With GGA-PBEsol, we obtain for the point defect Si_Sn in rutile tin(IV) oxide (1 in every 8 substituted) a lattice constant a of 4.712 Å, a lattice constant c of 3.146 Å, a mean distance from the doped site to its 6 nearest neighbours of 1.855 Å and a change in volume per atom of -4.666 %. Calculations on a sheet of WMoSe4 in Pmmn (1 layer) with PBE+D3(BJ) (remark: doubtful) yield an electron effective mass of 0.68 electron masses. Calculations on a freestanding sheet of rhombohedral Sc2SeTe2 in R-3m, #166 (1 monolayer) with PBE+D3(BJ) yield an electron affinity of 4.98 eV. Calculations on the (11-20) rhombohedral ordered Mg0.5Zn0.5O surface in R-3m, #166 (thickness t = 7.6 Å) with PBE+D3(BJ) yield a calculated smallest direct gap of 0.789 eV. Experimentally, Mg0.5Zn0.5O (alloy, P63mc) has a band gap of 4.5 eV (film). Calculations on a freestanding sheet of trigonal Ge2Sb2Se5 in P-3m1, #164 (2-layer) with rev-vdW-DF2 yield a calculated band gap of 0.24 eV. Calculations on a freestanding sheet of 3R-molybdenum(IV) selenide (2-layer) with r2SCAN+rVV10 yield an ionization energy of 5.33 eV. With GGA-PBE, we obtain for trigonal PtSeTe in P3m1, #156 a density of states within about 0.2 eV of the Fermi level of 0.322 states/eV per atom. Calculations on orthorhombic HfZrTi2O8 in Pmm2, #25 with GGA-PBEsol yield a lattice constant a of 3.874 Å, a lattice constant b of 3.889 Å and a lattice constant c of 10.10 Å. With optB88-vdW, we obtain for the (100) t-zirconium(IV) oxide surface (thickness t = 3.6 Å) an electron affinity of 3.11 eV. When ZrO2 (phase not stated) is measured, the electron affinity is 2.4 eV. With HSE, we obtain for a neutral Si vacancy in ZrSiC2 in R3m (28-atom cell) a calculated gap between filled and empty levels of 0.000 eV, a net spin moment of the cell of 2 μB and a largest spin moment on one atom of 0.269 μB. Calculations on TiBiFe2O6 in R3 with WC (remark: not the ground state) yield a largest spin moment on one atom of 3.802 μB. With r2SCAN+SOC, we obtain for the point defect In_Ge (5-fold site) in tetragonal LaIrGe3 in I4mm, #107 (1 in every 15 substituted) (remark: doubtful: it includes the strain energy of another functional's geometry) a substitution energy of 0.62 eV. With GGA-PBEsol, we obtain for the (11-20) hexagonal indium mononitride surface (thickness t = 8.8 Å) an electron affinity of 5.00 eV. Measurements on InN (P63mc) find an electron affinity of 5.8 eV (approximate). Calculations on the (100) orthorhombic copper germanium selenide surface (thickness t = 4.0 Å) with r²SCAN yield an electron affinity of 4.18 eV. Calculations on the (11-20) wurtzite boron nitride surface (thickness t = 10.2 Å) with GGA-PBE yield a surface energy of 2.18 J/m². Calculations on a freestanding sheet of rhombohedral NiClBr in R3m, #160 (2-layer) with PBE+D3(BJ) (remark: doubtful) yield a mean spacing of the layers of 5.878 Å. Calculations on the (10-10) surface of Au2CuSn3 in P-3m1 (3.7 Å film) with GGA-PBEsol yield a mean distance to the nearest neighbour of 2.647 Å, a distance between the film's outermost nuclei of 2.140 Å and a shortest distance between two atoms of 2.590 Å. With vdW-DF-cx, we obtain for the neutral point defect V_Zn in tetragonal MgZn2O3 in I-4m2, #119 (calculated in a cell of 30 atoms) a net spin moment of the cell of 2 μB and a largest spin moment on one atom of 0.317 μB. With GGA-PBEsol, we obtain for the (100) B27 titanium monosilicide surface (thickness t = 12.9 Å) a surface energy of 2.60 J/m². Calculations on rhombohedral zinc silicon nitride in R-3m, #166 with HSE06@PBE yield a calculated band gap of 3.64 eV. Calculations on Si substituting for P in Ga4N3P in P3m1 (1 in 4) with GGA-PBEsol (remark: doubtful: it includes the strain energy of another functional's geometry) yield a substitution energy of 1.03 eV. With MACE-MPA-0 (machine-learned potential), we obtain for the (100) ε-copper(I) antimonide surface (thickness t = 4.3 Å) a surface energy of 0.67 J/m². With GGA-PBEsol, we obtain for the (100) tetragonal lithium calcium germanate surface in I-42m, #121 (thickness t = 10.3 Å) a surface energy of 1.02 J/m². Calculations on KIr4O8 in I4/m with SCAN (remark: doubtful) yield a density of states within about 0.4 eV of the Fermi level of 0.532 states/eV per atom. Calculations on a freestanding sheet of monoclinic ordered GeS0.5Se0.5 in P21/m, #11 (1 monolayer) with DFT-LDA yield an electron affinity of 3.49 eV. With HSE06@PBE, we obtain for the (110) tetragonal silver gallium disulfide surface (thickness t = 8.0 Å) an electron affinity of 3.99 eV. Calculations on InAlN2 in Pmn21 with GGA-PBE yield a calculated band gap of 0.98 eV. Experimentally, Al0.5In0.5N (alloy, wurtzite, P63mc) has an optical gap of 2.56 eV (film, sputtered on sapphire, degenerate n-type 10^20-10^21 cm-3, Burstein-Moss shifted). Calculations on the (110) tetragonal Fe2Ni surface in I4/mmm, #139 (thickness t = 8.8 Å) with GGA-PBEsol yield a density of states within about 0.2 eV of the Fermi level of 1.040 states/eV per atom, a spin polarisation near the Fermi level of -55.83 % and a largest spin moment on one atom of 2.896 μB. With rev-vdW-DF2, we obtain for a freestanding sheet of rhombohedral ZnSiTe3 in R3m, #160 (1 monolayer) (remark: doubtful) a work function of 5.01 eV. With GGA-PBE, we obtain for the (11-20) trigonal In2BAs3 surface in P3m1, #156 (thickness t = 8.0 Å) a calculated band gap of 0.67 eV. Calculations on SnGeSeTe in Pmc21 with DFT-LDA (remark: doubtful: it includes the strain energy of another functional's geometry) yield a formation energy of -0.17 eV per atom. With r²SCAN, we obtain for a neutral Li interstitial in PbCdSeTe in R3m (28-atom cell) a largest shift of a host atom of 0.223 Å.